DFT-PBEsol gives ordered LaTa0.5Nb0.5O4 [P2, #3] (with the lattice vectors of Lu2TaNbO8) a hole mass (harmonic mean over directions) of 1.152 m_e.
rev-vdW-DF2 gives ReMoS3Se [P3m1, #156] a density of states within about 0.2 eV of the Fermi level of 0.407 states/eV per atom.
Tersoff (force field) gives Ge7Si5 [P3m1, #156] ((10-10) in-plane biaxial strain of -1.5%) an energy relative to the unstrained cell of 5.697 meV/atom and a mean in-plane stress, positive in tension of -2.885 GPa.
DFT-PBE predicts that lanthanum trifluoride [Pnma, #62] (uniaxial ε_[100] = +1%, ε⊥ = 0) has a lowest optical phonon at the zone centre (negative if imaginary) of 74.38 cm⁻¹.
PBE+D3(BJ) gives VInTe4 [P-6m2, #187] (AFM, alternating (10-10) planes) a density of states within about 0.4 eV of the Fermi level of 0.751 states/eV per atom, a largest spin moment on one atom of 0.985 μB and an energy relative to the ferromagnetic start of 0.69 meV per V atom.
SevenNet-l3i5 (machine-learned potential) predicts that AlCu2Co [P3m1, #156] (pressure: 10 GPa) has a volume of 11.8 Å³ per atom.
DFT-PBEsol gives In2Co3Mn3 [P-4m2, #115] a calculated band gap of 0.00 eV.
DFT-PBE predicts that MoVZrN3 [P3m1, #156] (pressure: 4.5 GPa) has a lattice constant a of 3.057 Å, a lattice constant c of 7.534 Å, a density of 7.627 g/cm³, a mean distance to the nearest neighbour of 2.133 Å and a mean distance from the Zr site to its 6 nearest neighbours of 2.233 Å.
DFT (LDA) predicts that zinc germanium nitride [R-3m, #166] has a lowest optical phonon at the zone centre (negative if imaginary) of 84.15 cm⁻¹.
HSE06@PBE gives MgCd2ZnO4 [Pm] (+1.6% biaxial strain in the (100) plane, other dimensions held) a calculated smallest direct gap of 1.957 eV.
SevenNet-0 (machine-learned potential) predicts that HfSiO4 [P-421m] has a volume of 10.3 Å³ per atom. In the lab, HfSiO4 (I41/amd) shows a volume of 10.73 Å³/atom (diffraction).
DFT-PBE predicts that MnZnPI [Cm] (+2.25% biaxial strain in the (010) plane) has a net moment of 0.00 μB per atom.
DFT (LDA) gives Cu3Au-type Pt3Ti an energy of formation of -0.90 eV per atom.
DFT-r2SCAN gives fluorite titania [Fm-3m, #225] (remark: doubtful: it includes the strain energy of another functional's geometry) an energy relative to the P42/nmc structure of 154.2 meV/atom.
DFT-PBE predicts that Heusler Pd2MnGe has a net moment of 1.01 μB per atom. Measurements on it find a saturation moment per atom of 0.8 μB (L21, spontaneous magnetisation at 4.2 or 5 K).
DFT-PBEsol predicts that a free-standing 2D crystal of GeSSe (remark: doubtful) has an ionization potential of 5.92 eV.